Q: What does r²SCAN give for HfIr2TiO8 (space group Pm) (at 8 GPa)?
A: The electronic density of states near the Fermi level (within about 0.4 eV) is 0.304 states/eV per atom.

Q: What does PBE+D3(BJ) give for trigonal HfSnS4 (space group P-3m1, trigonal) ((0001) in-plane biaxial strain of -1.2%)?
A: The E_strained − E_unstrained is 3.292 meV atom⁻¹ and the mean in-plane stress σ_∥ (positive = tensile) is -2.022 GPa.

Q: What does PET-OMat-S (machine-learned potential) give for orthorhombic CoPt3Ni2Cu6 (space group Pmm2, orthorhombic) ((100) in-plane biaxial strain of -2.4%)?
A: The cell volume per atom is 12.4 A^3/atom.

Task: estimate the PET-OMat-S (machine-learned potential) result for orthorhombic InAlPSb (space group Pmm2, orthorhombic) ((001) in-plane biaxial strain of -1%).
Answer: lowest Γ-point phonon frequency excluding acoustic modes (imaginary reported as negative) 63.83 cm-1

Task: estimate the MACE-MPA-0 (machine-learned potential) result for tetragonal Li4Fe4As3Bi (space group P4mm, tetragonal) (uniaxially strained by -1.6% along [001]).
Answer: E_strained − E_unstrained 1.024 meV atom⁻¹ and stress along the uniaxial loading direction (positive for tension) -1.289 GPa

Q: What does SevenNet-0 (machine-learned potential) give for tetragonal HfSiO4 (space group I-4m2, tetragonal)?
A: The cell volume per atom is 11.6 A^3/atom.
Experimentally, HfSiO4 (I41/amd) has a volume of 10.73 Å³/atom (diffraction).

Q: What does HSE06@PBE give for a 2D sheet of Al3TeSeS?
A: The theoretical E_g^dir is 2.552 eV.

Q: What does PET-OMat-S (machine-learned potential) give for wurtzite HgTe?
A: The cell volume per atom is 37.0 A^3/atom.
Experiment gives HgTe (F-43m) a volume of 33.85 Å³/atom (diffraction).